DFT results

When unstrained AlSb (F-43m) is measured, the smallest direct gap is 2.21 eV (298 K). At the PBE+D3 level, B3 AlSb (+3% axial strain along [110] at fixed cross-section) shows a calculated smallest direct gap of 1.258 eV.

According to GW (G0W0@PBE), antifluorite K2S has a calculated smallest direct gap of 4.427 eV.

When SiO2 (P42/mnm) is measured, the optical gap is 8.75 eV (single crystal, 290 K, optical absorption threshold). According to PBEsol+D3, α-quartz SiO2 has a calculated smallest direct gap of 6.034 eV.

At the DFT (PBE) level, rhombohedral MgCdSe2 (R-3m, No. 166) shows a calculated smallest direct gap of 0.835 eV.

According to DFT-LDA, matlockite-type CaFCl (-1.5% biaxial strain parallel to (001)) has a calculated smallest direct gap of 5.371 eV.

At the hybrid DFT (HSE06) level, cubic perovskite CsCaF3 (Pm-3m, No. 221) shows a calculated smallest direct gap of 9.297 eV.

When LaCl3 (P63/m) is measured, the band gap is 7.0 eV. According to DFT (PBE), hexagonal LaCl3 has a calculated smallest direct gap of 3.973 eV.

According to SCAN, trigonal AlBNP (P3m1, No. 156) has a calculated smallest direct gap of 1.755 eV.

In experiments on CaO (NaCl type, Fm-3m) at ambient pressure, the smallest direct gap is 6.88 eV (single crystal, 2 K, direct gap at X point). According to PBE+D3, rock salt CaO (under 15 GPa pressure) has a calculated smallest direct gap of 3.902 eV.

According to HSE06+D3(BJ), CdBeSSe (P3m1) has a calculated smallest direct gap of 2.045 eV.

According to r2SCAN+rVV10, tetragonal CdAs2 (I4122, No. 98) (-2.4% (001) biaxial strain, out-of-plane dimension fixed) has a calculated smallest direct gap of 1.118 eV.

When CuBr (cubic, F-43m) at ambient pressure is measured, the band gap is 2.94 eV (293 K). At the DFT (PBE) level, γ-CuBr (F-43m) (at 1 GPa) shows a calculated smallest direct gap of 0.449 eV.

At the hybrid DFT (HSE06) level, tetragonal B2AsBi (P-4m2, No. 115) shows a calculated smallest direct gap of 1.322 eV.

At the PBE0@PBE level, cubic Ca3NSb (Pm-3m, No. 221) (-3% (111) biaxial strain, out-of-plane dimension fixed) shows a calculated smallest direct gap of 1.832 eV.

According to DFT (PBEsol), half-Heusler TiPdGe has a calculated smallest direct gap of 1.519 eV.

At the HSE06@PBE level, tetragonal MgCd2S3 (I-4m2, No. 119) shows a calculated smallest direct gap of 2.693 eV.

As measured, unstrained Mg2Si (Fm-3m) has a smallest direct gap of 2.17 eV (roughly, at 77 K, by reflectivity). According to HSE03, cubic Mg2Si (+3% uniaxial deformation along [001]) has a calculated smallest direct gap of 2.227 eV.

According to DFT (PBEsol), tetragonal AlBN2 (P-4m2, No. 115) (+4.5% biaxial strain parallel to (001)) has a calculated smallest direct gap of 2.648 eV.

At the PW91 level, rhombohedral NaInSe2 (R-3m, No. 166) shows a calculated smallest direct gap of 1.291 eV.

In the lab, Y2O3 (Ia-3) shows a band gap of 5.6 eV (approximate). At the hybrid DFT (HSE06) level, A-type Y2O3 shows a calculated smallest direct gap of 6.186 eV.

Experimentally, unstrained ZnF2 (P42/mnm) has a band gap of 7.0 eV. According to HSE06@PBE, rutile ZnF2 (P42/mnm, No. 136) (+1% biaxial strain parallel to (001)) has a calculated smallest direct gap of 6.115 eV.

As measured, InP (zinc-blende, F-43m) at ambient pressure has a band gap of 1.29 eV. According to DFT (r2SCAN), ZB InP (under 6 GPa pressure) has a calculated smallest direct gap of 1.444 eV.

At the DFT (PBEsol) level, rhombohedral AlGaN2 (R-3m, No. 166) (cell parameters taken from ScGaN2) shows a calculated smallest direct gap of 1.471 eV.

According to GW (G0W0@PBE), antifluorite Rb2Se (Fm-3m, No. 225) (+2.4% (001) biaxial strain, out-of-plane dimension fixed) has a calculated smallest direct gap of 3.442 eV.

At the HSE06@PBE level, tetragonal CaC2 (I4/mmm, No. 139) (+2.4% (100) biaxial strain, out-of-plane dimension fixed) shows a calculated smallest direct gap of 3.697 eV.

When RuSi (P213) is measured, the band gap is 0.31 eV (activated resistivity). At the HSEsol level, FeSi-type RuSi (remark: doubtful: the step to a band edge, which was taken from another method's bands, may not hold here) shows a calculated smallest direct gap of 0.719 eV.

Experimentally, unstrained SrO (NaCl type, Fm-3m) has a smallest direct gap of 5.79 eV (single crystal, 2 K, direct gap at X point). According to HSE06@PBE, rock salt SrO (+1% biaxial strain parallel to (111)) has a calculated smallest direct gap of 5.093 eV.

In the lab, LiF (Fm-3m) shows a band gap of 13.6 eV (direct). At the GW (G0W0@PBEsol) level, LiF (Fm-3m) shows a calculated smallest direct gap of 13.49 eV.

In the lab, ZrO2 (monoclinic, P21/c) at ambient pressure shows a smallest direct gap of 5.3 eV (electron energy loss spectroscopy). According to TASK, monoclinic ZrO2 (under 12 GPa pressure) has a calculated smallest direct gap of 5.489 eV.

Experiment gives unstrained MgO (Fm-3m) a band gap of 7.8 eV. At the GW (G0W0@PBE) level, cubic MgO (Fm-3m, No. 225) (-1.2% biaxial strain parallel to (111)) shows a calculated smallest direct gap of 7.355 eV.

According to HSE06@PBE, InGaAl2P4 (I-42m) has a calculated smallest direct gap of 2.423 eV.

In experiments on unstrained SiC (cubic, F-43m), the smallest direct gap is 6.0 eV (300 K). At the revPBE+D3(BJ) level, 3C-SiC (F-43m, No. 216) (-1% uniaxial deformation along [110]) shows a calculated smallest direct gap of 4.458 eV.